Computed values

Formula	Symmetry	observed	Functional	Result
ErPt2	Fd-3m	a = 7.575 Å (diffraction)	BEEF-vdW	lattice constant a 7.693 Å
NiO	Fm-3m	a = 4.177 Å (undoped)	MS2	lattice constant a 4.162 Å
hexagonal Si3Ti5	#193	a = 7.465 Å (hexagonal)	optB88-vdW	lattice constant a 7.467 Å; lattice constant c 5.125 Å
antifluorite BBe2	-	a = 4.67 Å (diffraction)	r2SCAN+rVV10	lattice constant a 4.568 Å
orthorhombic CsSe3YZn	#63	a = 4.141, b = 15.815, c = 10.928 Å (153 K, diffraction, on the paper's own axes)	rev-vdW-DF2	lattice constant a 4.139 Å; lattice constant b 15.788 Å; lattice constant c 10.897 Å
monoclinic B11Li6O22Rb5	#5	-	r2SCAN meta-GGA	lattice constant a 11.659 Å; lattice constant b 7.115 Å; lattice constant c 13.791 Å; cell angle β 106.99 degrees
orthorhombic LaTe3	#63	a = 4.405, c = 4.42 Å (on the paper's own axes)	optB86b-vdW	lattice constant a 4.410 Å; lattice constant b 26.345 Å; lattice constant c 4.411 Å
Cr3B4	Immm	a = 2.952, b = 2.986, c = 13.02 Å (diffraction, on the paper's own axes)	GGA-PBEsol	lattice constant a 2.922 Å; lattice constant b 2.885 Å; lattice constant c 12.933 Å
UB4	P4/mbm	a = 7.075, c = 3.979 Å (UB4 type, X-ray diffraction)	AM05	lattice constant a 6.966 Å; lattice constant c 3.904 Å
CsCl-type CoZr	-	a = 3.197 Å (B2)	vdW-DF2	lattice constant a 3.259 Å
AsIn	-	a = 6.058 Å (cubic)	revTPSS	lattice constant a 6.107 Å
zircon ErO4V	-	a = 7.1, c = 6.28 Å (powder XRD)	revPBE+D3	lattice constant a 7.088 Å; lattice constant c 6.265 Å